{"formula": "orthorhombic Hf3ZrTi2Au3Cu3", "sg": "Cmm2, No. 35", "xc": "BEEF-vdW", "E_f [eV/atom]": -0.3}
{"formula": "triclinic Ag2Hg2Sc2TeS5", "sg": "P1, No. 1", "xc": "DFT-HSE06", "cell volume per atom [A^3/atom]": 26}
{"formula": "tetragonal Ge3Si5", "sg": "I-42m, No. 121", "xc": "DFT-r2SCAN", "minimum optical phonon frequency ω_min at the Γ point (imaginary modes negative) [cm^-1]": 117.0}
{"formula": "cubic NbCu3", "sg": "Pm-3m, No. 221", "xc": "DFT-PBEsol", "DOS within ~0.2 eV of EF [states/eV per atom]": 1.723, "average vF [10⁵ m/s]": 2.036}
{"formula": "orthorhombic S", "sg": "Cmcm, No. 63", "xc": "TPSSh", "calculated minimum vertical band gap [eV]": 2.017}
{"formula": "orthorhombic Hg6S5Se", "sg": "Pmm2, No. 25", "xc": "DFT-HSE06", "calculated minimum vertical band gap [eV]": 0.224}
{"formula": "triclinic SnPb2O4", "sg": "P1, No. 1", "xc": "DFT (LDA)", "calculated minimum vertical band gap [eV]": 2.293}
{"formula": "rhombohedral Ga4BP4Sb", "sg": "R3m, No. 160", "case": "P = 12 GPa", "xc": "OFR2", "cell volume per atom [A^3/atom]": 18}
{"formula": "rhombohedral La2Rh", "sg": "R-3m, No. 166", "xc": "PET-MAD-S 1.6 (machine-learned potential)", "elastic tensor component C44 [GPa]": 19.26, "ν_VRH": 0.326, "polycrystalline longitudinal elastic wave velocity vl [km/s]": 2.932, "polycrystalline shear wave velocity [km/s]": 1.491, "Debye temperature derived from elastic moduli [K]": 157.7}
{"formula": "orthorhombic Ag8CuNi", "sg": "Cmmm, No. 65", "xc": "DFT-r2SCAN", "cell volume per atom [A^3/atom]": 16}
{"formula": "KNa4CuO2Se", "sg": "P4/mmm", "xc": "DFT-r2SCAN", "cell volume per atom [A^3/atom]": 21}
{"formula": "CrGa2S4", "sg": "P-3m1", "xc": "TM", "remark": "doubtful: it includes the strain energy of another functional's geometry", "E_f [eV/atom]": -0.7}
{"formula": "tetragonal LaHg3Al", "sg": "I4mm, No. 107", "case": "under biaxial strain of -1% in the (001) plane", "xc": "DFT-PBEsol", "cell volume per atom [A^3/atom]": 23}
{"formula": "orthorhombic TiCu5", "sg": "Cmmm, No. 65", "xc": "vdW-DF-C09", "remark": "doubtful: it includes the strain energy of another functional's geometry", "E_f [eV/atom]": 0.0}
{"formula": "orthorhombic AuSnSb2", "sg": "Cmmm, No. 65", "case": "P = 1 GPa", "xc": "DFT-HSE06", "cell volume per atom [A^3/atom]": 25}
{"formula": "rock-salt InAs", "sg": "Fm-3m, No. 225", "case": "under biaxial strain of +2% in the (001) plane, other dimensions fixed", "xc": "DFT-r2SCAN", "remark": "without LO-TO splitting", "highest-frequency Γ mode without LO–TO splitting [cm^-1]": 121, "observed": "unstrained InAs (F-43m): highest zone-centre phonon = 221.8 cm⁻¹ (polycrystal, 295 K, micro-Raman)"}